DFT (PBEsol) run on monoclinic sodium carbonate, -1% biaxial strain parallel to (010) finished: volume per atom = 11.3 Å³/atom; vs experiment: unstrained Na2CO3 (C2/m): volume = 11.39 Å³/atom (110 K, diffraction)
PET-OMat-S+D3(BJ) (machine-learned potential) run on 1T-tin diselenide finished: volume per atom = 25.7 Å³/atom; vs experiment: volume = 25.74 Å³/atom (diffraction)
EAM (force field) run on Mo2Fe [Fmmm], +3% uniaxial strain parallel to [001] finished: volume per atom = 14.6 Å³/atom
DFT (PBEsol) run on In2Al5 [I4/mmm] finished: volume per atom = 19.0 Å³/atom
DFT-LDA run on pyrite-type nickel disulfide finished: volume per atom = 13.6 Å³/atom; vs experiment: volume = 15.24 Å³/atom (135 K, diffraction)
r2SCAN meta-GGA run on Zr7Co6 [R-3m] finished: volume per atom = 16.1 Å³/atom
DFT (PBEsol) run on Sc2AlBiO6 [R3], ordered R3 structure with 25% unlike-atom pairs finished: volume per atom = 11.5 Å³/atom
DFT (PBEsol) run on V4CN3 [Pm-3m], -1.2% uniaxial strain parallel to [001] finished: volume per atom = 8.5 Å³/atom
SevenNet-l3i5 (machine-learned potential) run on TiNbC2 [P4/mmm] finished: volume per atom = 10.9 Å³/atom
r2SCAN meta-GGA run on TaAlN2 [P-3m1] finished: volume per atom = 9.6 Å³/atom
rigid-ion Morse (force field) run on Sr2ZrTiO6 [Fm-3m] finished: volume per atom = 13.1 Å³/atom
DFT (PBEsol) run on AlTaO4 [Cmmm] finished: volume per atom = 10.4 Å³/atom; vs experiment: AlTaO4 (C2/m): volume = 11.73 Å³/atom (diffraction)
rev-vdW-DF2 run on orthorhombic PdS2 [Pbca] finished: volume per atom = 18.9 Å³/atom; vs experiment: volume = 18.99 Å³/atom (diffraction)
AM05 run on half-Heusler NiMnSb [F-43m] finished: volume per atom = 16.4 Å³/atom; vs experiment: volume = 17.23 Å³/atom (diffraction)
DFT (PBEsol) run on ZnTe (zinc telluride) [P6_3mc], -1% biaxial strain parallel to (0001) finished: volume per atom = 27.6 Å³/atom; vs experiment: unstrained ZnTe (F-43m): volume = 28.22 Å³/atom (diffraction)
DFT (PBE) run on MoFeB8 [C2/m], -1.5% uniaxial strain along [010] finished: volume per atom = 7.9 Å³/atom